DFT results

| crystal | symmetry | system | method | remark | result | observed |
|---|---|---|---|---|---|---|
| B20 manganese silicide | P213 | - | WC | - | N(E) within ~0.2 eV of EF 0.656 states/eV per atom; degree of spin polarisation around EF -40.56 %; maximum site-projected spin moment 0.965 Bohr magnetons | ordered moment 0.4 μB (cubic B20, for Mn, 0 K) |
| LaSi2TaO8 | I-4m2 | - | PBE0@PBE | - | calculated bandgap energy 5.70 eV | - |
| TiCr2Si6 | C222 | (001) slab, 19.0 Å thin film | rVV10 | doubtful | work function φ 4.59 eV | - |
| AuAgSn2 | - | (10-10) film, ≈7-Å-thick layer | PBE+D3 | - | work function φ 4.17 eV | - |
| Ti2ZrSnO8 | I-4 | - | PBE+U | doubtful: it includes the strain energy of another functional's geometry | mixing enthalpy with respect to I41/a TiZrO4 and I41/a TiSnO4 1.688 meV per atom | - |
| HfTaSi | Pnma | - | DFT-PBEsol | - | a 6.915 Å; lattice constant b 3.571 Å; lattice constant c 8.363 Å; ρ_calc 12.46 g cm⁻³; avg. NN distance rNN 2.628 Å; minimum interatomic distance 2.577 Å | - |
| CuPt-type InAlP2 | - | (11-20) slab, 4.0 Å thin film | DFT-PBE | - | conduction band minimum below the vacuum level 3.66 eV | - |
| chalcopyrite silver selenogallate | I-42d | (110) slab, 8.6 Å thin film | PBEsol+D3(BJ) | - | ionization energy 5.71 eV | - |
| hafnium(IV) silicate | P-421m | (100) slab, 4.5 Å thin film | DFT-PBEsol | - | conduction band minimum below the vacuum level 3.35 eV | - |
| In3GaAl2N6 | P3m1 | neutral hydrogen interstitial (H_i), 36 atoms per supercell, pure elements as reference | DFT-r2SCAN | - | defect formation energy 1.91 eV | - |
| Nb | Im-3m | (111) surface, 4.8 Å film | DFT (LDA) | doubtful: it includes the strain energy of another functional's geometry | E_surf 2.71 J/m^2 | Nb (Im-3m): mean surface energy 2.1 J/m² (high temperature, near melting point) |
| HP3-silicon(IV) sulfide | - | (110) slab, 12.0 Å thin film | DFT-r2SCAN | - | ionization energy 7.06 eV | - |
| VPt3 | Pm-3m | - | BLYP | - | magnetic moment 0.33 Bohr magnetons per atom | saturation moment per atom 0.0253 μB (Cu3Au type, atomically ordered) |
| sphalerite zinc telluride | - | (110) slab, 13.1 Å thin film | rSCAN | - | ionization energy 5.52 eV | ionisation energy 5.76 eV ((110) face) |
| GeTiO4 | P-421m | (100) slab, 9.1 Å thin film | DFT-r2SCAN | - | ionization energy 8.26 eV | - |
| Ba2S3 | I41md | (110) slab, 8.3 Å thin film | DFT-r2SCAN | - | E_surf 0.45 J/m^2 | - |
| GeSiO4 | P21212 | (010) slab, 7.0 Å thin film | DFT-PBE | - | ionization energy 7.18 eV | - |
| TiSiC2 | P3m1 | neutral C-on-Si antisite (site 2 of 4), 48-atom cell | DFT-PBE | - | mean radial displacement of the defect's first coordination shell (positive outward) -0.252 Å; largest displacement of a host atom 0.271 Å | - |
| ZrSn2S6 | - | substitutional antimony on the tin site (SbSn) in a sheet, 1 out of 6 | DFT-PBE | doubtful | total magnetic moment per cell 0.484 Bohr magnetons; maximum site-projected spin moment 0.044 Bohr magnetons | - |
| Cd2SbPS6 | - | neutral antisite antimony on the cadmium sublattice (SbCd) in a sheet, 30-atom simulation cell | DFT-PBEsol | doubtful | total magnetic moment per cell 0.495 Bohr magnetons; maximum site-projected spin moment 0.030 Bohr magnetons | - |
| PdGa5 | I4/mcm | substitutional lead on the gallium site (PbGa) (2-fold site), 1 out of 20 | DFT-PBEsol | - | ΔE_sub 1.37 eV | - |
| Ga2AlP2As | P3m1 | neutral aluminum interstitial (Al_i), 24-atom simulation cell | DFT-PBEsol | - | calculated maximum gap around the Fermi energy 0.409 eV; calculated electronic gap between occupied and empty levels 0.000 eV | - |
| rhodium monogermanide | Pnma | (100) slab, 8.5 Å thin film | PET-OMat-S (machine-learned potential) | - | E_surf 1.81 J/m^2 | - |
| Ga2AsSb | R3m | - | DFT-r2SCAN | - | a 4.179 Å; lattice constant c 40.93 Å | - |
| Cd2MgZn7Te10 | Pm | - | DFT-PBEsol | - | V/N 29.7 A^3/atom | - |
| stage-1 LiC6 | - | substitutional boron on the carbon site (BC), x_B = 5.56% | DFT-r2SCAN | - | a 4.342 Å; lattice constant c 3.693 Å; ⟨dNN⟩ (dopant site, 3-fold coordination) 1.493 Å; change in average atomic volume 2.477 % | - |
| AgCuS2 | P21/c | (010) slab, 9.3 Å thin film | DFT-PBE | - | E_surf 0.76 J/m^2 | - |
| Sn6C5Ge | P3m1 | N substituting for C (site 5 of 5), 1 in 15 | r2SCAN+rVV10 | - | ΔE_sub -0.27 eV | - |
| Zr2NbC2N | P-3m1 | - | DFT-PBE | - | N(E) within ~0.2 eV of EF 0.266 states/eV per atom | - |
| AlGaAs2 | Cm | (010) surface, 11.9 Å film | DFT (LDA) | - | conduction band minimum below the vacuum level 4.13 eV | - |
| Fe2Pt8Co5Ni | I-42m | - | SevenNet-l3i5 (machine-learned potential) | - | aggregate shear-wave velocity VS 1.816 km/s; Debye characteristic temperature from elastic data 258.4 K | - |
| La4CrWO12 | Amm2 | - | PBEsol+U | doubtful | conduction-band effective mass 2.51 m_0 | - |